Co11Nd3B4 (space group P6/mmm, No. 191) was studied in PBE, where its cell volume per atom equals 12.3 Å³ per atom. When Co11Nd3B4 (P6/mmm) is measured, the volume is 12.37 Å³/atom (diffraction). ZrHfN2 (space group P4/mmm, No. 123) (-2% uniaxial strain parallel to [100]) was studied in r2SCAN, where its cell volume per atom equals 11.7 Å³ per atom. Within RPBE, silicon carbide (space group C2/c, No. 15) is found to have a cell volume per atom of 11.2 Å³ per atom. Experimentally, SiC (R3m) has a volume of 10.33 Å³/atom (diffraction). hafnium germanate (space group P4/nbm, No. 125) was studied in PBEsol (remark: doubtful), where its cell volume per atom equals 10.2 Å³ per atom. Experimentally, HfGeO4 (I41/a) has a volume of 10.34 Å³/atom (diffraction). Co4Pd (space group Cmcm) (+3% uniaxial strain along [100]) was studied in SevenNet-l3i5 (machine-learned potential), where its cell volume per atom equals 12.1 Å³ per atom. Within PET-OMAD-S (machine-learned potential), Ta4ZrC5 (space group R-3m, No. 166) (-3% biaxial strain parallel to (0001)) is found to have a cell volume per atom of 10.9 Å³ per atom. Within PBE, GaInP2 (space group P4/mmm, No. 123) is found to have a cell volume per atom of 20.7 Å³ per atom. V2Pb3Ge4O14 (space group P321, No. 150) was studied in PBE+U, where its cell volume per atom equals 14.1 Å³ per atom. InSc3N4 (space group Cmmm, No. 65) (-1.2% biaxial strain parallel to (001)) was studied in LDA, where its cell volume per atom equals 11.1 Å³ per atom. BiFe (space group Cmcm, No. 63) was studied in PBE (remark: not the ground state), where its cell volume per atom equals 20.6 Å³ per atom. Zn6MgO7 (space group C2/m, No. 12) was studied in PBEsol, where its cell volume per atom equals 9.7 Å³ per atom. Within MACE-MPA-0 (machine-learned potential), Zr3HfO8 (space group Pmm2, No. 25) (-0.8% uniaxial strain parallel to [010]) is found to have a cell volume per atom of 11.6 Å³ per atom. rocksalt strontium oxide (space group Fm-3m, No. 225) (at a pressure of 10 GPa) was studied in PBE+D3 (remark: doubtful), where its cell volume per atom equals 15.6 Å³ per atom. Measurements on SrO (Fm-3m) at ambient pressure find a volume of 14.99 Å³/atom (diffraction). WZrS4 (space group P2/m, No. 10) was studied in GFN1-xTB (tight binding) (remark: doubtful: it relaxed to a cell whose proportions differ from the given one's by over 8%), where its cell volume per atom equals 19.0 Å³ per atom. Sn (space group Fm-3m) was studied in PET-OMat-S (machine-learned potential), where its cell volume per atom equals 28.0 Å³ per atom. When Sn (I41/amd) is measured, the volume is 27.06 Å³/atom (298 K, diffraction). Within PBEsol, HfTi2BaO6 (space group R32, No. 155) (at a pressure of 6 GPa) is found to have a cell volume per atom of 11.5 Å³ per atom. rocksalt cupric oxide (at a pressure of 16 GPa) was studied in PET-MAD-S 1.6 (machine-learned potential), where its cell volume per atom equals 8.5 Å³ per atom. When CuO (C2/c) at ambient pressure is measured, the volume is 10.11 Å³/atom (diffraction). zinc thiogallate (space group R-3m, No. 166) was studied in MACE-MPA-0+D3(BJ) (machine-learned potential), where its cell volume per atom equals 20.0 Å³ per atom. indium vanadate (space group Cmmm, No. 65) was studied in PBE, where its cell volume per atom equals 11.6 Å³ per atom. In the lab, InVO4 (Cmcm) shows a volume of 13.53 Å³/atom (diffraction). Within EAM (force field), iron (space group I4/mmm, No. 139) (+1% biaxial strain parallel to (001)) (remark: doubtful: it relaxed to a cell whose proportions differ from the given one's by over 8%) is found to have a cell volume per atom of 12.2 Å³ per atom. As measured, unstrained Fe (Im-3m) has a volume of 11.77 Å³/atom (300 K, diffraction). AlInScN3 (space group I4mm, No. 107) was studied in PBEsol, where its cell volume per atom equals 10.9 Å³ per atom. Co2PtAl2 (space group I4/mmm) was studied in SevenNet-l3i5 (machine-learned potential), where its cell volume per atom equals 12.4 Å³ per atom. Ti2NiFeO6 (space group R3, No. 146) (-2% biaxial strain parallel to (0001)) was studied in SevenNet-0 (machine-learned potential), where its cell volume per atom equals 10.4 Å³ per atom. Within LDA, ditantalum silicide (space group I4/mcm, No. 140) (-1% biaxial strain parallel to (100)) is found to have a cell volume per atom of 15.3 Å³ per atom.